Calculated properties

chalcopyrite copper gallium sulfide [#122], Ta<sub>Ga</sub> center, 1 out of 8 by HSE06 (remark: doubtful: it includes the strain energy of another functional's geometry) => ΔE<sub>sub</sub> 1.43 eV
Pb₃SSeTe(100) slab [No. 12], 6.5-Å-thick slab by LDA (remark: doubtful: it includes the strain energy of another functional's geometry) => surface energy γ 0.68 J m⁻²
2H-tungsten ditelluride, Ti<sub>W</sub> center, doped with 12.5% titanium by r²SCAN+rVV10 => cell parameter a 3.562 Å, c 14.14 Å, mean dopant–neighbour distance over the 6 closest atoms 2.758 Å, ΔV<sub>atom</sub>/V<sub>atom</sub> 0.796 %
Pt3O4 [Pm-3n], (111) surface, 8.1 Å film by HSE06 => theoretical bandgap 0.00 eV
(010)-oriented Ba<sub>2</sub>HfOS<sub>3</sub> surface [#71], 7.5 Å thick film by r²SCAN+D3(BJ) => ionization potential 3.99 eV
CoFe<sub>5</sub>Pt<sub>4</sub> [#47] by PBEsol => E<sub>f</sub> -0.14 eV per atom
PtPd3Al3Ge [R3], In substituting for Pd, 1 in 12 by PBEsol => ΔE<sub>sub</sub> 3.22 eV
MoNbSe<sub>6</sub>W [#8], Bi<sub>Se</sub> center (site 3 of 6), 1 out of 18 by HSE06+D3(BJ) => density of electronic states g(E) within roughly 0.4 eV on either side of the Fermi level 0.257 states/eV per atom
CrLiSe<sub>2</sub> [#164] by LDA+U => magnetic moment 0.75 μB/atom
Ag<sub>3</sub>S<sub>2</sub>SbSe<sub>2</sub> [#5], Te<sub>S</sub> center, 1 out of 8 by HSE06 (remark: doubtful: it includes the strain energy of another functional's geometry) => ΔE<sub>sub</sub> 0.38 eV
(110)-oriented CuLaNiY surface [#216], 4.9 Å thick film by optB88-vdW (remark: doubtful: it includes the strain energy of another functional's geometry) => surface energy γ 1.07 J m⁻²
C<sub>5</sub>NbSi<sub>2</sub>Ti<sub>2</sub> [#156], N<sub>C</sub> center (next to 3 Si and 1 Ti), 1 out of 15 by r2SCAN => density of electronic states g(E) within roughly 0.4 eV on either side of the Fermi level 0.335 states/eV per atom
Se<sub>4</sub>V<sub>3</sub> [#176] by PBEsol => E<sub>f</sub> -0.80 eV per atom
(100)-oriented Au<sub>6</sub>MgPd surface [#139], 8.0 Å thick film by r2SCAN => density of electronic states g(E) within roughly 0.2 eV on either side of the Fermi level 0.310 states/eV per atom
(100)-oriented Ni<sub>4</sub>Sn<sub>6</sub>Y surface [#121], 10.1 Å thick film by optPBE-vdW => density of electronic states g(E) within roughly 0.2 eV on either side of the Fermi level 0.581 states/eV per atom
(110)-oriented GaOSc<sub>3</sub> surface [#63], 9.5 Å thick film by PBEsol => electron work function 3.11 eV
BCo<sub>2</sub>RuZr [#123] by BEEF-vdW => density of electronic states g(E) within roughly 0.4 eV on either side of the Fermi level 0.474 states/eV per atom, spin polarization around the Fermi energy -37.04 %, largest atomic spin magnetic moment 0.542 Bohr magnetons
Mg3Se2Te [Cc], P substituting for Se (site 1 of 2), 1 in 16 by HSE06 => cell parameter a 7.454 Å, lattice parameter b 13.06 Å, c 7.429 Å, mean dopant–neighbour distance over the 4 closest atoms 2.572 Å, ΔV<sub>atom</sub>/V<sub>atom</sub> -0.132 %
Mg2Cd3S4Te [R3m], (11-20) surface, 6.3 Å film by HISS => CBM depth below vacuum 3.41 eV
CdPbSeTe [#160], S<sub>Te</sub> center, 1 out of 7 by PBEsol => ΔE<sub>sub</sub> -0.21 eV
Cd3HgS4 [Amm2] by HSE06 => theoretical bandgap 1.45 eV
CsRbCdNiF$_{6}$ [F$\bar{4}$3m] by AM05 (remark: not the ground state; doubtful: it includes the strain energy of another functional's geometry) => excess enthalpy over a mechanical mixture of Fm-3m Rb<sub>2</sub>CdNiF<sub>6</sub> and Fm-3m Cs<sub>2</sub>CdNiF<sub>6</sub> 2.072 meV atom⁻¹
Pt<sub>4</sub>Se<sub>10</sub>Ti [#164], Se<sub>Pt</sub><sup>0</sup> center (site 2 of 2), 45-atom host supercell, chemical potentials taken from the elemental phases by r²SCAN+D3(BJ) => defect formation enthalpy ΔH<sub>f</sub> 1.97 eV
1T-tin diselenide [#164] by rVV10 => cell volume per atom 27.1 Å3/atom [observed: volume = 25.74 Å³/atom (diffraction)]